Crystal & Symmetry & Case & experimental value & Method & Remark & Atomic volume [Å^3/atom] \\
\hline
ZnCu$_{2}$GeS$_{4}$ & P$\bar{4}$2m, no. 111 & - & - & PET-OMAD-S (machine-learned potential) & - & 18.2 \\
NbAs & I41md & -2.25% uniaxial strain along [110] & unstrained NbAs (I41md): volume = 17.39 Å³/atom (diffraction) & BEEF-vdW & - & 17.6 \\
Hg$_{2}$SSe & R3m, no. 160 & R3m order with 50% unlike pairs & - & Stillinger-Weber (force field) & - & 26.6 \\
FePTe & P2$_{1}$/c, no. 14 & - & - & HSE06 & - & 16.2 \\
InNi$_{2}$Co & P4/mmm, no. 123 & - & - & PBEsol & - & 12.7 \\
Zn$_{5}$Hg$_{3}$S$_{6}$Se$_{2}$ & P3m1, no. 156 & +0.8% biaxial strain in the (0001) plane & - & optPBE-vdW & - & 23.9 \\
In & Im$\bar{3}$m, no. 229 & - & In (I4/mmm): volume = 25.49 Å³/atom (diffraction) & PBEsol+D3(BJ) & - & 24.3 \\
MnLa$_{3}$Mg & Pm$\bar{3}$m, no. 221 & - & - & WC & - & 29.0 \\
CaLi4P2 & Cmmm & - & - & rev-vdW-DF2 & - & 17.8 \\
L10 PtCo & P4/mmm, no. 123 & -2.25% biaxial strain in the (001) plane & unstrained PtCo (P4/mmm): volume = 13.34 Å³/atom (diffraction) & MEAM (force field) & - & 13.3 \\
CoNaRb$_{2}$H$_{6}$ & P$\bar{3}$m1, no. 164 & - & - & LDA & - & 15.4 \\
Al$_{2}$InScN$_{4}$ & Cmmm, no. 65 & - & - & HSE06 & - & 10.3 \\
C$_{28}$H$_{18}$N$_{2}$O$_{2}$ & P2$_{1}$/c, no. 14 & at 3 GPa & C28H18N2O2 (P21/c) at ambient pressure: volume = 9.75 Å³/atom (296 K, diffraction) & r²SCAN+D3(BJ) & - & 8.0 \\
Bi2AlS4Cl & No. 12 & - & - & vdW-DF3-opt1 & doubtful: it relaxed to a cell whose proportions differ from the given one's by over 8% & 21.8 \\
Au$_{3}$SbO$_{4}$ & P$\bar{4}$3n, no. 218 & - & - & MACE-MPA-0 (machine-learned potential) & - & 16.0 \\
AlNaSiO$_{4}$ & I$\bar{4}$, no. 82 & - & AlNaSiO4 (P32): volume = 13.44 Å³/atom (300 K, diffraction) & HSEsol & - & 13.2 \\